HSE06@PBE run on anatase HfO2, (001) facet, 5.2 Å thick finished: theoretical smallest direct gap = 5.559 eV [expt.: bulk HfO2 (phase not stated): smallest direct gap 5.9 eV]
HSE06@PBE run on Ge2STe [Cm], (010) surface, 8.1 Å film finished: theoretical smallest direct gap = 1.609 eV
PBE0@PBE run on alpha-quartz GeO2 [P3221], (0001) surface, 5.7 Å film finished: theoretical smallest direct gap = 4.431 eV [expt.: bulk GeO2 (hexagonal, quartz type, P3121): band gap 6.6 eV]
DFT-r2SCAN run on ordered Cd0.2Hg0.8S [Imm2], (100) facet, 8.3 Å thick finished: theoretical smallest direct gap = 1.175 eV
HSEsol run on ordered Sn0.5Ge0.5F2 [P21], isolated sheet, 2-layer finished: theoretical smallest direct gap = 5.179 eV
DFT-r2SCAN run on Y2Sc2Si3 [P-6m2], (11-20) surface, 4.7 Å film finished: theoretical smallest direct gap = 0.171 eV
LDA (VWN) run on 4H-SnS2, isolated sheet, 4-layer finished: theoretical smallest direct gap = 1.345 eV [expt.: bulk SnS2 (CdI2 type, P-3m1): smallest direct gap 2.88 eV (single crystal, forbidden direct transitions, optical absorption)]
DFT-r2SCAN run on rock-salt PbTe [Fm-3m], (110) facet, 11.5 Å thick finished: theoretical smallest direct gap = 0.664 eV [expt.: bulk PbTe (rocksalt, Fm-3m): smallest direct gap 0.32 eV (300 K, direct)]
PBE0@PBE run on ordered Ge0.5Si0.5O2 [P-421m], (001) facet, 11.1 Å thick finished: theoretical smallest direct gap = 3.767 eV
HSE06@PBE run on θ-Al2O3, (110) facet, 11.4 Å thick finished: theoretical smallest direct gap = 5.102 eV [expt.: bulk Al2O3 (R-3c): band gap 8.8 eV]
HSE06@PBE run on wurtzite AlN [P63mc], (11-20) surface, 9.4 Å film finished: theoretical smallest direct gap = 4.226 eV [expt.: bulk AlN (P63mc): band gap 6.1 eV (direct)]
DFT-HSE06 run on Bi2Se3 [Pnma], (100) facet, 5.8 Å thick finished: theoretical smallest direct gap = 1.777 eV [expt.: bulk Bi2Se3 (tetradymite, R-3m): band gap 0.27 eV (298 K)]
HSE06@PBE run on ZnO, (11-20) facet, 9.9 Å thick finished: theoretical smallest direct gap = 2.867 eV [expt.: bulk ZnO (P63mc): band gap 3.37 eV (powder, 10 K, photoluminescence)]
LAK run on trigonal YOF finished: theoretical smallest direct gap = 5.653 eV [expt.: band gap 7.2 eV (powder)]
DFT-PBE run on HfSnO4 [P21/c] finished: theoretical smallest direct gap = 2.370 eV
HSE03 run on GeSb2Te4 [R3m], isolated sheet, layer count 1 finished: theoretical smallest direct gap = 0.641 eV
DFT-PBEsol run on ordered In0.5Al0.5N [Pmn21], (100) facet, 9.9 Å thick finished: theoretical smallest direct gap = 1.326 eV [expt.: In0.5Al0.5N (alloy, wurtzite, P63mc): optical gap 2.56 eV (film, sputtered on sapphire, degenerate n-type 10^20-10^21 cm-3, Burstein-Moss shifted)]
HSEsol run on rhombohedral GeTe, (11-20) facet, 10.4 Å thick finished: theoretical smallest direct gap = 0.940 eV
PBE0@PBE run on YNbO4 [P2/c], (010) surface, 10.8 Å film finished: theoretical smallest direct gap = 6.055 eV [expt.: bulk YNbO4 (monoclinic fergusonite, C2/c): band gap 4.56 eV (powder, 300 K, diffuse reflectance)]
HSE06@PBE run on Ga2AlAs3 [Imm2], (100) facet, 4.0 Å thick finished: theoretical smallest direct gap = 2.628 eV
PBE0@PBE run on wurtzite GaP [P63mc], (10-10) surface, 6.6 Å film finished: theoretical smallest direct gap = 3.055 eV [expt.: GaP (wurtzite, P63mc): band gap 2.13 eV (nanostructure, 4 K)]
HSE03 run on Sb2Se2Te [R-3m], sheet, 1 layer finished: theoretical smallest direct gap = 1.227 eV
DFT-HSE06 run on ordered PbSe0.5Te0.5 [R-3m] finished: theoretical smallest direct gap = 0.879 eV [expt.: PbSe0.5Te0.5 (alloy, Fm-3m): band gap 0.3 eV (300 K, optical gap)]
HSEsol run on ordered Sc0.5Al0.5N [P4/mmm], (110) facet, 10.7 Å thick finished: theoretical smallest direct gap = 2.434 eV